[DFT (r2SCAN)] Ti5Co [P4/mmm]: magnetic moment = 0.1 μB/atom
[MEAM (force field)] FePd [R-3m]: G_VRH = 47.57 GPa, VRH-averaged elastic modulus E = 130.5 GPa, ΔE relative to the CsCl-type structure = -181.3 meV per atom, νH = 0.372, longitudinal sound velocity vl (polycrystalline) = 4.863 km/s, S-wave velocity of the polycrystalline material = 2.198 km/s
[hybrid DFT (HSE06)] CrB-type WB, +2.4% biaxial strain parallel to (001): volume per atom = 11 Å3/atom; vs lab value: unstrained WB (I41/amd): volume 10.27 Å³/atom (diffraction)
[DFT (PBEsol)] Fe2Co2Pd3 [#160], +1.6% biaxial strain parallel to (0001): length of lattice vector a = 2.711 Å, lattice parameter c = 42.78 Å, ρ = 10.04 g/cm^3, mean distance to the closest neighbouring atom = 2.469 Å, smallest first-neighbour distance of palladium = 2.590 Å, longest Pd–neighbour distance in the first coordination sphere = 2.798 Å
[optPBE-vdW] SnGeSSe3 [#11], +1.5% biaxial strain parallel to (100): strain energy = 4.085 meV per atom, mean biaxial stress (tension positive) = 1.691 GPa
[B3LYP] cubic inverse perovskite Ca3GeO, external pressure of 1 GPa: computed lowest direct band-gap energy E_dir = 0.995 eV, median energy of optical transitions = 3.561 eV; vs lab value: Ca3GeO (Imma) at ambient pressure: band gap 0.8 eV (powder, diffuse reflectance)
[rVV10] BaCaRuAlO6 [#216] (remark: not the ground state): volume per atom = 12 Å3/atom
[hybrid DFT (HSE06)] Ca2Sb3AsP2 [#1]: volume per atom = 27 Å3/atom